MACE-MPA-0 (machine-learned potential) gives PbCsBr₃ (R-3c) an atomic volume of 42.6 Å3/atom. When PbCsBr3 (Pnma) is measured, the volume is 39.83 Å³/atom (diffraction).

DFT (PBEsol) gives GeTeF₆ (R-3) (at 15 gigapascals) a reciprocal of the direction-averaged inverse hole effective mass of 0.611 m_e.

B3LYP predicts that Ag4CuCl5 (R3m) has a computed electronic band gap of 2.34 eV.

r2SCAN+D3(BJ) predicts that fcc Ar (Fm-3m) has a bulk modulus B0 of 3 GPa. In the lab, it shows a bulk modulus of 2.65 GPa (low-temperature).

HSE06+D3 predicts that C₁₈H₁₂N₄ (P-1) ((001) plane strained biaxially by -1.5%) has a maximum first-shell bond length around hydrogen of 1.093 Å.

OFR2 predicts that Ta3GaC2 (P63/mmc) has an electronic DOS in a window of about ±0.4 eV centered on the Fermi energy of 0.224 states/eV per atom.

DFT (PBEsol) predicts that Ru4Ni (I4/m) has a calculated density of 11.93 g/cm³, a mean NN distance of 2.432 Å, a cell length a of 6.781 Å, a unit-cell edge length c of 2.802 Å and an average Ru-site bond length (8 nearest neighbors) of 2.604 Å.

PET-OMat-S (machine-learned potential) predicts that Cu₃Au₄Mn₂ (C2/m) has a Voigt–Reuss–Hill shear modulus of 35.66 GPa, a Young's modulus E in the Hill approximation of 97.74 GPa, a VRH Poisson's ratio of 0.370, a longitudinal wave velocity of the polycrystalline aggregate of 3.618 km s⁻¹, a vt (polycrystal) of 1.641 km s⁻¹ and a θD from the mean sound velocity of 222.6 K.

HSE06 hybrid DFT predicts that BaCs₂Ge₂Te₄ (C2/m) has a heat of formation of -0.89 eV atom⁻¹.

DFT (PBEsol) gives ordered Mg₀.₄Cd₀.₆Te (I-4m2) a Voigt–Reuss–Hill shear modulus of 12.98 GPa, a Young's modulus E in the Hill approximation of 35.05 GPa, a c11 of 60.65 GPa, a c12 of 23.61 GPa and a c13 of 33.63 GPa.

r2SCAN meta-GGA gives AuHfSiAs (P4/nmm) an atomic volume of 17.9 Å3/atom.

N12 predicts that InKCl₃ (R-3) has an atomic volume of 31.6 Å3/atom.

BEEF-vdW gives GaFe₂AgTe₄ (P1) (remark: not the ground state) a computed electronic band gap of 0.00 eV.

Stillinger-Weber (force field) predicts that CdHg2Zn2Te5 (R3m) has a c44 of 14.87 GPa, a VRH Poisson's ratio of 0.331, a longitudinal wave velocity of the polycrystalline aggregate of 3.247 km s⁻¹, a vt (polycrystal) of 1.631 km s⁻¹ and a θD from the mean sound velocity of 172.5 K.

BEEF-vdW gives AlFe₂Ti (P4/mmm) a magnetic moment per atom of 0.17 Bohr magnetons per atom. As measured, AlFe2Ti (phase not stated) has a saturation moment per atom of 0.0275 μB (4.2 K).

r2SCAN meta-GGA gives TiLa₄PS₂ (P2/m) an atomic volume of 28.0 Å3/atom.

rSCAN predicts that Al₄Ni₂AgIr (R-3m) (remark: doubtful: it includes the strain energy of another functional's geometry) has a heat of formation of -0.56 eV atom⁻¹.

DFT (PBEsol) predicts that Zr₅HfN₆ (P-62m) (in the unit cell of HfZr₅O₆) has a computed electronic band gap of 0.00 eV.

r2SCAN meta-GGA gives NbTiPbBaO₆ (I4/mmm) (at 4.5 gigapascals) a relative volume change of -2.295 %.

HSE06 hybrid DFT gives Ca₄Mg₂As₂BiSb (Cm) (uniaxially strained by +1% along [001], zero transverse strain) a computed electronic band gap of 1.56 eV.

DFT (PBEsol) gives Pt₆MnMg₅ (Immm) (remark: not the ground state) a longitudinal wave velocity of the polycrystalline aggregate of 4.378 km s⁻¹, a vt (polycrystal) of 2.351 km s⁻¹ and a θD from the mean sound velocity of 315.8 K.

HSE06 hybrid DFT predicts that ordered Cs₀.₇₅Na₀.₂₅Te (Immm) (under uniaxial strain of +1.6% in the [001] direction) has a cell length a of 5.827 Å, a cell length b of 6.574 Å, a unit-cell edge length c of 20.93 Å, a calculated density of 3.862 g/cm³, a mean NN distance of 3.263 Å and a shortest bond length from Cs to its first coordination sphere of 3.898 Å.

r2SCAN+D3(BJ) gives C₈H₄N₂S₂ (P2₁/c) (at 2 gigapascals) an atomic volume of 10.4 Å3/atom. Experiment gives C8H4N2S2 (P21/c) at ambient pressure a volume of 11.69 Å³/atom (153 K, diffraction).

r2SCANh gives ZnCu₂SiSe₄ (Pmn2₁) (+2% biaxial (010) strain at constant perpendicular cell length) a computed electronic band gap of 1.42 eV. When unstrained ZnCu2SiSe4 (wurtz-stannite, Pmn21) is measured, the band gap is 2.2 eV (300 K, indirect).